DFT results

Q: What does revPBE give for the (110) surface plane of gamma-CuBr (F$\bar{4}$3m) (10.1 Å thick)?
A: The ionization energy is 4.36 eV.

Q: What does LDA give for the (010) surface plane of Pb$_2$O$_3$ (P2$_1$/c) (5.8 Å thick)?
A: The ionization energy is 5.86 eV.

Task: estimate the PBEsol result for the (11$\bar{2}$0) surface plane of ordered CdS$_{0.5}$Se$_{0.5}$ (P3m1) (8.4 Å thick).
Answer: ionization energy 5.97 eV

Task: estimate the PBE result for the (11-20) surface of Cd5S2SeTe2 (R3m) (8.7 Å film).
Answer: ionization energy 5.33 eV

Task: estimate the HSE06 result for an ultrathin sheet of Bi$_2$Sb$_2$SeTe$_5$ (remark: doubtful).
Answer: ionization energy 5.44 eV

Task: estimate the HSE06@PBE result for the (110) surface of HfSnS4 (Imma) (10.4 Å film).
Answer: ionization energy 6.87 eV

Task: estimate the HSE06@PBE result for an ultrathin sheet of GaInSSe (R3m) (thickness of 3 layers) (remark: doubtful).
Answer: ionization energy 6.55 eV

Task: estimate the r²SCAN result for the (11$\bar{2}$0) surface plane of ordered Mg$_{0.5}$Zn$_{0.5}$Se (R3m) (4.1 Å thick).
Answer: ionization energy 6.39 eV

Q: What does r²SCAN+D3(BJ) give for an ultrathin sheet of Sb$_2$Se$_3$ (Pnma) (1-layer-thick film)?
A: The ionization energy is 5.33 eV.
Experiment gives Sb2Se3 (orthorhombic, Pbnm setting, Pnma) an ionisation energy of 5.13 eV ((100) face, XPS valence band edge and secondary electron cut-off).

Q: What does PBE+D3(BJ) give for the (110) surface plane of LaSO (Cmce) (10.9 Å thick)?
A: The ionization energy is 3.70 eV.

Q: What does LDA give for a sheet of Sn2SSe (Pmc21) (1 layer)?
A: The ionization energy is 4.65 eV.

Q: What does WC give for the (11-20) surface of CaZn2P2 (P-3m1) (4.0 Å film)?
A: The ionization energy is 4.58 eV.
Experimentally, CaZn2P2 (P-3m1) has an ionisation energy of 5 eV (powder, photoelectron yield spectroscopy).

Task: estimate the HSE06 result for a sheet of BiScInSbTe6 (remark: doubtful).
Answer: ionization energy 5.38 eV

Task: estimate the HSE06@PBE result for a sheet of As2Se3.
Answer: ionization energy 5.60 eV

Q: What does PBE give for the (001) surface plane of HfGeO$_4$ (I4$_1$/a) (10.6 Å thick)?
A: The ionization energy is 7.53 eV.

Task: estimate the r²SCAN result for the (001) surface of CdO (Fm-3m) (14.1 Å film).
Answer: ionization energy 5.01 eV